DFT results

formula	space group	system	theory	remark	highest-frequency Γ mode without LO–TO splitting [cm-1]	observed
ordered Ge₀.₂₅Si₀.₇₅	P2/m	-1% biaxial strain in the (010) plane	GFN1-xTB (tight binding)	without LO-TO splitting	454	Ge0.25Si0.75 (diamond-type random alloy, Fd-3m): highest zone-centre phonon = 502 cm⁻¹ (film, 300 K, Raman scattering)